DFT results

- LaPt5Sn (#166): DFT-r2SCAN formation energy per atom -0.78 eV/atom
- CsKAgSb (P21/m): r2SCAN+rVV10 formation energy per atom -0.50 eV/atom
- CoSi2 (Cmce): DFT-r2SCAN volumetric mass density 5.21 g/cm3, energy above the convex hull of competing phases 61 meV/atom, cohesive energy 5.03 eV/atom, density of states at the Fermi level 0.23 per eV per atom; vs experiment: CoSi2 (Fm-3m): density 4.9 g/cm³ (300 K), cohesive energy 341.1 kcal/mol (latent heat of sublimation)
- YNbO4 (P2/c): DFT-r2SCAN volumetric mass density 5.57 g/cm3, energy above the convex hull of competing phases -109 meV/atom, cohesive energy 7.11 eV/atom; vs experiment: YNbO4 (C2/c): density 5.52 g/cm³
- Na2AgAs (Cmcm): r2SCAN+rVV10 volume per atom 22.3 Å³/atom; vs experiment: Na2AgAs (C2221): volume 22.60 Å³/atom (diffraction)
- Ti2Si (#62): DFT-PBE volumetric mass density 4.32 g/cm3, energy above the convex hull of competing phases 63 meV/atom, cohesive energy 5.66 eV/atom, density of states at the Fermi level 1.26 per eV per atom
- PdGeF8 (#5): DFT-r2SCAN net magnetization 0.00 μB per atom
- FeRuO4 (#109): r2SCAN+U energy above the convex hull of competing phases -15 meV/atom
- Mo3S4 (#11): DFT-r2SCAN volume per atom 16.5 Å³/atom; vs experiment: Mo3S4 (R-3): volume 18.99 Å³/atom (diffraction)
- Ti2Fe3Si (#194), double counting: fixed, kelvin: 600: PBEsol+DMFT at 600 K with a fixed double counting, paramagnetic charge gap of the paramagnetic DMFT solution 0.0 eV, DMFT mass renormalization 2.2, γ per formula unit (DMFT) 80.1 mJ/(mol K²), maximum persistent local magnetic moment along one axis in the paramagnetic state (DMFT) 0.9 μB, maximum instantaneous local moment along a single axis (DMFT) 1.94 μB
- Ti2Ru4GaAs (#123): DFT-r2SCAN net magnetization 0.00 μB per atom
- NiMnS2 (P-3m1), transition: Curie: DFT-r2SCAN energy of the disordered local moment (DLM) state above the ordered state 115 meV per spin, local magnetic moment size in the magnetically disordered state relative to the ordered state 103 %, pressure change on spin disordering 1.8 GPa
- titanium digermanide (TiGe2) (#139): DFT-r2SCAN net magnetization 0.00 μB per atom
- La2Be3H12 (#229): r2SCANh volume per atom 10.3 Å³/atom
- V2ON (R-3m), no spin: DFT-PBE volume per atom 9.2 Å³/atom
- MnFeSb (#186): DFT-r2SCAN formation energy per atom 0.10 eV/atom
- ScZrPd (#107): DFT-r2SCAN calculated band gap 0.00 eV
- Ca2Ni12As7 (P-6): DFT-r2SCAN net magnetization 0.00 μB per atom
- Mn4Co4N (I4/mmm), double counting: fixed, kelvin: 600: PBEsol+DMFT at 600 K with a fixed double counting, paramagnetic charge gap of the paramagnetic DMFT solution 0.0 eV, maximum persistent local magnetic moment along one axis in the paramagnetic state (DMFT) 3.3 μB, maximum instantaneous local moment along a single axis (DMFT) 3.49 μB
- Ta2As (Pnma): DFT-r2SCAN formation energy per atom -0.37 eV/atom
- LuCo3Ni2 (#191), double counting: fixed, kelvin: 600: PBEsol+DMFT at 600 K with a fixed double counting, paramagnetic charge gap of the paramagnetic DMFT solution 0.0 eV, DMFT mass renormalization 2.1, γ per formula unit (DMFT) 75.9 mJ/(mol K²), maximum persistent local magnetic moment along one axis in the paramagnetic state (DMFT) 0.7 μB, maximum instantaneous local moment along a single axis (DMFT) 1.58 μB
- CoBrCl (I212121): r2SCAN+U+rVV10 max. AM spin splitting 0.34 eV, average AM spin splitting 0.067 eV, stabilization energy of the best altermagnetic state over the best non-altermagnetic state 5.5 meV per magnetic atom
- Cr2CoNiAs4 (#53): DFT-PBE volumetric mass density 7.21 g/cm3, energy above the convex hull of competing phases 64 meV/atom, cohesive energy 3.92 eV/atom, density of states at the Fermi level 0.70 per eV per atom
- Li2Sr2MnO4F3 (#113): r2SCAN+U max. atomic moment 1.57 μB, spontaneous magnetization 0.00 T, ferromagnetic stabilization energy relative to the lowest competing magnetic order -1 meV per magnetic atom
- nickelous carbonate (NiCO3) (#167): B3LYP volume per atom 9.3 Å³/atom; vs experiment: volume 9.05 Å³/atom (diffraction)
- MnS2 (P21/m): DFT-PBE max. atomic moment 2.53 μB, spontaneous magnetization 0.00 T, Fermi-level spin polarization magnitude 0.0 %, ferromagnetic stabilization energy relative to the lowest competing magnetic order -41.7 meV per magnetic atom; vs experiment: MnS2 (Pa-3): ordered moment 5 μB (for Mn, 4.2 K)
- Pd2BrCl3 (P-1): r2SCAN+rVV10 volume per atom 23.9 Å³/atom
- TlHgSbTe3 (#9): r2SCAN+rVV10 volumetric mass density 7.73 g/cm3, cohesive energy 2.43 eV/atom
- Ca2Fe2O5 (C2/c): r2SCAN+U formation energy per atom -2.40 eV/atom; vs experiment: Ca2Fe2O5 (Pnma): formation enthalpy -511.3 kcal/mol (298 K)
- Ni5Be3 (#123): DFT-r2SCAN volumetric mass density 7.30 g/cm3, energy above the convex hull of competing phases 21 meV/atom, cohesive energy 4.66 eV/atom, density of states at the Fermi level 0.76 per eV per atom
- Ba2YbCu3O7 (Pmmm): DFT-r2SCAN volumetric mass density 7.31 g/cm3, energy above the convex hull of competing phases 9 meV/atom, cohesive energy 4.87 eV/atom, density of states at the Fermi level 0.20 per eV per atom
- RbPaS3 (#221): Slack's formula on r2SCAN's elastic constants κ_lat at 300 K from Slack's equation 6.9 W m⁻¹ K⁻¹